Computed values

RbO3Br (11-20) (#160), 6.1 Å thick
functional: r2SCAN
electron affinity: 1.92 eV

YLuO3 (11-20) (#156), 7.3 Å thick
functional: PBE
electron affinity: 1.79 eV

SiC (#187), 2D sheet, layer count 3
functional: rev-vdW-DF2
electron affinity: 3.09 eV
expt.: SiC (phase not stated): electron affinity 4 eV

BN (P-6m2), sheet, 4 layers
functional: HSE06@PBE
remark: doubtful
electron affinity: 1.04 eV
expt.: BN (cubic, F-43m): electron affinity -0.3 eV

MgO, film with its surfaces parallel to the (10-10) planes, ~12 Å thick
functional: r2SCAN
electron affinity: 1.76 eV

LiAgCl2 (110) (#123), 8.0 Å thick
functional: PBEsol
electron affinity: 3.66 eV

AlTaO4 (C2/c), (010) surface, 15.0 Å film
functional: PBEsol
electron affinity: 3.99 eV

MgSiO3 (100) (#12), 20.7 Å thick
functional: PBEsol
electron affinity: 3.27 eV

In2PSb (11-20) (#156), 6.7 Å thick
functional: PBE
electron affinity: 4.27 eV

MoSeTe (#186), 2D sheet, layer count 2
functional: LDA
remark: doubtful
electron affinity: 4.91 eV

β-ZrNCl, 2D sheet, 1L
functional: PBE+D3(BJ)
electron affinity: 4.75 eV

WSSe (#160), 2D sheet, 1L
functional: HSE06@PBE
remark: doubtful
electron affinity: 3.64 eV

GeCrTe3 (#148), 2D sheet, 1L
functional: r2SCAN
electron affinity: 4.51 eV

zincblende CdTe (110) (#216), 11.6 Å thick
functional: HSE06
electron affinity: 3.57 eV
expt.: CdTe (F-43m): electron affinity 4.28 eV

Cd2HgS2Se (11-20) (#156), 4.3 Å thick
functional: HSE06@PBE
electron affinity: 3.87 eV

SnS2, 2D sheet
functional: PBE
electron affinity: 5.13 eV